Simulation summary

According to HSE06, MoO$_6$W (P4/mmm, tetragonal) has a calculated lowest direct bandgap of 1.175 eV.
At the PBE level, NaLiSn4As4 (P2/m) (+1.6% biaxial strain in the (001) plane) shows an electronic DOS in a window of about ±0.2 eV centered on the Fermi energy of 0.346 states/eV per atom, a strain energy of 3.078 meV atom⁻¹ and an average in-plane normal stress (+ tensile, − compressive) of 1.251 GPa.
According to PBE, half-Heusler ErNiSb (F-43m, cubic) has a magnetic moment per atom of 0.94 μ_B/atom.
At the PBEsol level, CsCl-type HgMn (Pm-3m) shows an electronic DOS in a window of about ±0.4 eV centered on the Fermi energy of 0.590 states/eV per atom and a largest single-site spin moment (m$_{max}$) of 3.674 μB. As measured, it has an ordered moment of 3.7 μB (powder, for Mn, neutron diffraction).
According to r2SCAN, NbO$_4$Sb (Cmmm, orthorhombic) (at 8 GPa) has a volume of 12.8 Å³/atom. As measured, NbO4Sb (Pna21) at ambient pressure has a volume of 13.47 Å³/atom (diffraction).
According to PET-OMAD-S (machine-learned potential), AsNi$_2$P (P-6m2, hexagonal) (+3% biaxial strain in the (0001) plane) has a lowest ω$_{opt}$(Γ) (< 0 if imaginary) of 102.7 cm⁻¹.
At the PBEsol level, BaO$_6$SrZr$_2$ (I-42m, tetragonal) shows a volume of 14.1 Å³/atom.
At the MACE-MPA-0 (machine-learned potential) level, CSi$_6$Sn (P-42m, tetragonal) shows a lowest ω$_{opt}$(Γ) (< 0 if imaginary) of 95.73 cm⁻¹.
At the PBE+U level, CuO$_4$PV (P2$_1$/c, monoclinic) shows a largest single-site spin moment (m$_{max}$) of 2.710 μB.
At the rSCAN level, InLiMn$_2$O$_4$ (Pmm2, orthorhombic) shows a calculated band-gap energy of 0.00 eV.
According to PBEsol, h-boron nitride (P6$_3$/mmc, hexagonal) has a calculated band-gap energy of 3.43 eV. In the lab, it shows a band gap of 6.4 eV (hexagonal, approximate).
According to rev-vdW-DF2, HfTiS4 (P2/m) (+2.25% shear strain between [010] and [001]) has a lowest ω$_{opt}$(Γ) (< 0 if imaginary) of -85.52 cm⁻¹.